{"formula": "titanium tantalum niobium nitride TiTa2Nb2N5", "sg": "C2/m", "case": "(100) facet, thickness t = 10.4 Å", "xc": "GGA-PBEsol", "density of states within about 0.2 eV of the Fermi level [states/eV per atom]": 0.430}
{"formula": "Ta3NbO10", "sg": "P1", "xc": "GGA-PBEsol", "calculated band gap [eV]": 2.98}
{"formula": "Mo", "case": "(111)-cut slab, roughly 10 Å in thickness, outermost Mo sites occupied by W", "xc": "GGA-PBEsol", "density of states within about 0.2 eV of the Fermi level [states/eV per atom]": 0.693}
{"formula": "ordered Mg0.75Zn0.25Sn0.5Si0.5N2", "sg": "C2", "xc": "GGA-PBE", "mean distance from Mg to its 4 nearest neighbours [Å]": 2.108, "mean distance from Zn to its 4 nearest neighbours [Å]": 2.075}
{"formula": "hcp Mg", "sg": "P63/mmc", "case": "neutral vacancy (v(Mg)), simulation box of 36 atoms", "xc": "r2SCAN+rVV10", "density of states within about 0.4 eV of the Fermi level [states/eV per atom]": 0.369}
{"formula": "L10 PtFe", "xc": "MEAM (force field)", "volume [Å³ per atom]": 13.3, "expt.": "volume = 13.70 Å³/atom (diffraction)"}
{"formula": "ordered SnS0.5Te0.5", "sg": "R-3m", "case": "P replacing S (P(S)), sublattice concentration 1/7", "xc": "r²SCAN", "substitution energy [eV]": 1.11}
{"formula": "C40 NbSi2", "sg": "P6422", "xc": "MACE-MPA-0 (machine-learned potential)", "formation energy [eV per atom]": -0.57, "expt.": "formation enthalpy = -138.2 kJ/mol, or -0.4774 eV/atom"}